crystal  symmetry  experimental value  functional  net spin moment [μB per atom]
Li<sub>2</sub>TiGeO<sub>5</sub>  #39  -  r2SCAN meta-GGA  0.00
AuGd3N  Pm-3m, No. 221  -  r2SCAN meta-GGA  4.57
ScCoH<sub>6</sub>  #12  -  r2SCAN meta-GGA  0.00
Ag<sub>2</sub>O  #71  -  DFT (PBE)  0.00
CsReBr<sub>4</sub>  #15  -  r2SCAN+rVV10  0.00
Mn3O2F2  P-4m2  -  r2SCAN+U  0.00
HfO2  Pmn21  -  PBE0  0.00
Rb<sub>3</sub>LuF<sub>6</sub>  #14  -  r2SCAN meta-GGA  0.00
BaFeO<sub>3</sub>  #58  BaFeO3 (cubic perovskite, Pm-3m): saturation moment per atom = 0.7 μB (powder, in a saturating field, magnetisation)  r2SCAN+U  0.00
Sr2Sn  Fm-3m  -  r2SCAN meta-GGA  0.00
PdCuAuZn  P4/nmm  -  r2SCAN meta-GGA  0.00
Cs4PdSn4  C2/c  -  DFT (PBE)  0.00